When Hf3TaC2N2 (space group R-3m) is calculated with r2SCAN, the average DOS within approximately ±0.2 eV of the Fermi level is 0.267 states/eV per atom.
We ran HSE06 on V2Se3Te (space group R3m) and found that its calculated VBM–CBM gap is 0.00 eV.
When orthorhombic CrFBr2 (space group Immm) is calculated with TM, the magnetization M is 0.75 Bohr magnetons per atom.
When orthorhombic ordered Cd0.5Zn0.5S (space group Amm2) is calculated with OFR2, the median of the optical transition energies is 4.995 eV.
When orthorhombic ordered Mo2Si0.5Ge0.5 (space group Pmc21) is calculated with HSE06, the E_f is -0.01 eV atom⁻¹.
When cubic MnNi3S4 (space group P-43m) is calculated with PBEsol, the average DOS within approximately ±0.2 eV of the Fermi level is 0.523 states/eV per atom.
When monoclinic PtNb2Te6 (space group C2/m) is calculated with HSE06+D3(BJ), the average DOS within approximately ±0.2 eV of the Fermi level is 0.337 states/eV per atom.
We ran PBEsol on rhombohedral Al5N2PAs2 (space group R3m) (R3m order with 30% unlike pairs) and found that its ΔE relative to the R3m ordered structure (20% unlike pairs) is -0.915 meV atom⁻¹.
We ran PBEsol on tetragonal InN (indium nitride) (space group P42/mnm) and found that its Hill-averaged shear modulus G_H is 44.52 GPa, its VRH-averaged elastic modulus E is 119.4 GPa, its single-crystal elastic constant C11 is 159.9 GPa, its single-crystal elastic constant C12 is 95.17 GPa, its single-crystal elastic constant C13 is 100.8 GPa and its single-crystal elastic constant C33 is 233.3 GPa.
When tetragonal Li3SbO4 (lithium orthoantimonate) (space group I4/mmm) (on the lattice of Li3UO4) is calculated with HSE06, the calculated VBM–CBM gap is 3.03 eV.
As measured, Bi2Se2Te (alloy, R-3m) has a band gap of 0.25 eV (ARPES at 10-80 K). When rhombohedral Bi2Se2Te (space group R3m) is calculated with evGW0@r2SCAN, the calculated VBM–CBM gap is 0.73 eV.
We ran MACE-MPA-0 (machine-learned potential) on monoclinic YbYO4 (space group Cm) (remark: without LO-TO splitting) and found that its highest Γ-point phonon frequency is 786 cm^-1.
When tetragonal Zn5OTe4 (space group I-4) is calculated with LDA, the calculated minimum vertical band gap is 0.683 eV.
When SiO2 (P6222) is measured, the volume is 13.23 Å³/atom (diffraction). We ran r2SCAN on SiO2 (space group P6222) and found that its cell volume per atom is 13.7 Å^3/atom.
When rhombohedral Zr3In2 (space group R-3m) (on the lattice of Ti3In2) is calculated with r2SCAN, the nearest-neighbor distance averaged over all atoms is 2.846 Å and the mean distance between the Zr site and its first-shell neighbors is 3.065 Å.
We ran HSE06 on tetragonal NpMn2Si2 (space group P4/mmm) and found that its magnetization M is 1.33 Bohr magnetons per atom.